Within r²SCAN+D4, TbVO4 in I41/amd is found to have a V/N of 13.3 Å^3/atom. Experiment gives it a volume of 13.58 Å³/atom (diffraction).
ThOTe in P4/nmm was studied in HSE06+D3, where its V/N equals 20.6 Å^3/atom. When ThOTe (P4/nmm) is measured, the volume is 21.27 Å³/atom (100 K, diffraction).
Within HSE06, In2HgS4 thiospinel is found to have a V/N of 23.3 Å^3/atom. In experiments on it, the volume is 22.57 Å³/atom (diffraction).
Within PBE, CoB in Pnma is found to have a V/N of 7.7 Å^3/atom. As measured, it has a volume of 7.86 Å³/atom (diffraction).
Within r2SCAN, KEuPSe4 in P21/m is found to have a V/N of 29.5 Å^3/atom. In the lab, it shows a volume of 29.30 Å³/atom (173 K, diffraction).
hexagonal AlSc2 in P63/mmc was studied in r2SCAN, where its V/N equals 21.3 Å^3/atom.
Within HSEsol, L12 Ni3Si is found to have a V/N of 10.1 Å^3/atom.
Within revPBE+D3, ErFeO3 in Pnma is found to have a V/N of 11.1 Å^3/atom. Experimentally, ErFeO3 (Pnma) has a volume of 11.15 Å³/atom (diffraction).
lawrencite (FeCl2) was studied in AM05 (remark: it relaxed far from the starting structure), where its V/N equals 30.7 Å^3/atom. Experiment gives it a volume of 21.91 Å³/atom (diffraction).
Within r²SCANh, celestine (SrSO4) in Pnma is found to have a V/N of 12.8 Å^3/atom. As measured, SrSO4 (Pnma) has a volume of 12.83 Å³/atom (diffraction).
cubic SiP2O7 in Pa-3 was studied in revPBE+D3, where its V/N equals 11.3 Å^3/atom. Measurements on SiP2O7 (P21/c) find a volume of 11.01 Å³/atom (diffraction).
orthorhombic BaH2 in Pnma was studied in BEEF-vdW, where its V/N equals 19.1 Å^3/atom. In experiments on it, the volume is 18.54 Å³/atom (diffraction).
rhombohedral Cr2S3O12 in R-3 was studied in r²SCAN+U, where its V/N equals 12.4 Å^3/atom. In the lab, it shows a volume of 12.30 Å³/atom (diffraction).
orthorhombic Ni3B in Pnma was studied in B3LYP, where its V/N equals 9.5 Å^3/atom. In the lab, it shows a volume of 9.48 Å³/atom (293 K, diffraction).
defect chalcopyrite Ga2ZnSe4 was studied in HSE06, where its V/N equals 24.5 Å^3/atom.
Within vdW-DF-cx, orthorhombic CdTbCsSe3 in Cmcm is found to have a V/N of 30.6 Å^3/atom. Experiment gives CdTbCsSe3 (Cmcm) a volume of 31.23 Å³/atom (153 K, diffraction).